DFT results

When Hg5SSeTe3 in R3m is calculated with DFT (r2SCAN), the volume is 32.4 Å³ per atom.
When Hf5S3Se5Te2 in P3m1 ((0001)-plane biaxial strain: +1.5%) is calculated with vdW-DF-C09, the calculated E_g is 0.00 eV.
When the Ta-Au compound TaAu in Cmcm is calculated with HSE12s, the compression modulus is 196 GPa.
We ran DFT (r2SCAN) on Na2CaGeCl6 in R3 ((0001)-plane biaxial strain: -2.25%) and found that its calculated E_g is 4.36 eV.
We ran DFT (r2SCAN) on LaTiRh2Zn in I-4m2 (remark: without LO-TO splitting) and found that its highest optical phonon frequency at Γ is 252 cm⁻¹.
We ran DFT (PBEsol) on NiTeSe in Pmn21 and found that its DOS within ~0.2 eV of E_F is 0.546 states/eV per atom, its shear modulus (VRH average) is 31.96 GPa, its Young's modulus E in the Hill approximation is 86.47 GPa, its direction-averaged Drude plasma frequency is 3.773 eV, its orientation-averaged ρλ product is 17.02 10⁻¹⁶ Ω m² and its VRH Poisson's ratio is 0.353.
We ran hybrid DFT (HSE06) on Ga3AlN4 in R3m (-1.6% uniaxial strain along [11-20]) and found that its mean strain normal to the load axis is 0.387 %.
When AsSe4SF in P1 is calculated with HSE06+D3(BJ), the average electron effective mass is 0.73 m0.
When the Ru-Co-Al compound Ru2CoAl4 in R-3m (+1% [11-20] uniaxial strain) is calculated with DFT (r2SCAN), the cell length c is 19.89 angstrom, the theoretical density is 6.175 g cm⁻³, the average nearest-neighbour interatomic distance is 2.500 angstrom, the shortest Co–X distance (X in the first shell) is 2.504 angstrom, the longest center-to-vertex distance in the Co coordination polyhedron is 2.564 angstrom and the mean strain normal to the load axis is -0.289 %.
We ran r2SCAN+D3(BJ) on Zr3S2Se4 in R3 (-1% [0001] uniaxial strain) and found that its E_strain is 0.297 meV/atom and its longitudinal stress in uniaxial tension (+) or compression (−) is -0.394 GPa.
We ran DFT (PBEsol) on ordered BaSe0.25Te0.75 in Cmmm ((001)-plane biaxial strain: -0.8%) (remark: without LO-TO splitting) and found that its highest optical phonon frequency at Γ is 124 cm⁻¹.
We ran DFT (PBEsol) on Mg4SSe2Te in R3m and found that its formation energy per atom is -1.14 eV per atom.
When Zn4SSe2Te in P-4m2 is calculated with GAM, the volume is 25.3 Å³ per atom.
We ran SevenNet-0 (machine-learned potential) on W3Al4 in I4/mmm and found that its shear modulus (VRH average) is 23.28 GPa, its Young's modulus E in the Hill approximation is 66.04 GPa, its C11 is 146.0 GPa, its C12 is 109.8 GPa, its C13 is 132.4 GPa and its C33 is 236.2 GPa.
We ran DFT (r2SCAN) on the barium scandium hafnium oxide Ba2ScHfO6 in Fm-3m and found that its theoretical density is 6.747 g cm⁻³, its average nearest-neighbour interatomic distance is 2.256 angstrom, its cell parameter a is 8.363 angstrom and its ⟨d⟩ from the Hf site to its 6 NNs is 2.078 angstrom.
When TaMo3Se7Te in P3m1 (at 4.5 GPa) is calculated with HSE06+D3(BJ), the calculated E_g is 0.00 eV.
When wurtzite CdS in P63mc (-2.25% uniaxial strain along [1-100], other dimensions held) is calculated with HISS+SOC, the calculated E_g^dir is 2.689 eV, the E_strain is 3.730 meV/atom and the longitudinal stress in uniaxial tension (+) or compression (−) is -2.111 GPa. In experiments on unstrained CdS (P63mc), the band gap is 2.4 eV (bulk).
We ran DFT (r2SCAN) on NbRhSn in F-43m and found that its compression modulus is 170 GPa.
We ran rVV10 on γ-GaSe in R3m (+0.8% [11-20] uniaxial strain) and found that its volume is 25.7 Å³ per atom. As measured, unstrained GaSe (P63/mmc) has a volume of 24.24 Å³/atom (diffraction).
When NaMgAuF6 in P312 is calculated with r2SCAN+SOC (remark: doubtful: a missing or small moment may come from starting with too little spin, or none), the DOS within ~0.2 eV of E_F is 1.086 states/eV per atom.
When the hafnium zirconium oxide Hf3ZrO in Pm-3m is calculated with MACE-MPA-0 (machine-learned potential) (remark: without LO-TO splitting), the highest optical phonon frequency at Γ is 348 cm⁻¹.
When the cesium potassium cadmium sulfide CsKCdS2 in P3m1 is calculated with DFT (PBEsol), the directionally averaged hole effective mass (harmonic mean) is 2.094 m0.
When the tantalum titanium nitride TaTiN2 in P31m is calculated with DFT (r2SCAN), the formation energy per atom is -1.49 eV per atom.
We ran hybrid DFT (HSE06) on delafossite AgAlO2 in R-3m (-2.25% uniaxial strain along [1-100]) and found that its calculated E_g is 2.72 eV. In experiments on unstrained AgAlO2 (3-layer polytype, R-3m), the band gap is 3.2 eV (powder, diffuse reflectance).
When In4NSb2As in Pm is calculated with DFT (r2SCAN), the DOS within ~0.4 eV of E_F is 0.111 states/eV per atom, the max. Γ phonon freq. (computed cell) is 479.0 cm⁻¹ and the formation energy referenced to the Pmm2 phases of In4NSb3 and In4NAs3 is 0.871 meV/atom.
When ordered W0.75Mo0.25C in P-6m2 is calculated with PET-OMat-S (machine-learned potential), the compression modulus is 369 GPa.
We ran hybrid DFT (HSE06) on TaW2Ru2 in I4/mmm and found that its calculated E_g is 0.00 eV.
When the titanium gallium carbide Ti3GaC in Cmcm (uniaxial ε_[001] = -2.4%, ε_⊥ = 0) is calculated with DFT (r2SCAN), the average nearest-neighbour interatomic distance is 2.214 angstrom, the shortest Ti–X distance (X in the first shell) is 2.100 angstrom and the longest center-to-vertex distance in the Ti coordination polyhedron is 2.104 angstrom.
We ran DFT (PBEsol) on Y4PSb3 in Cmmm (on the lattice of Sc4PSb3) and found that its softest optical mode frequency at q = 0 (negative if unstable) is 76.19 cm⁻¹.
When B3N2Sb in P3m1 is calculated with DFT (r2SCAN), the volume is 10.3 Å³ per atom.
We ran DFT (PBEsol) on Cu2CdSiS3Se in Cm and found that its compression modulus is 81 GPa.
We ran DFT (PBEsol) on CuCdAlS3 in Cm and found that its average electron effective mass is 0.16 m0.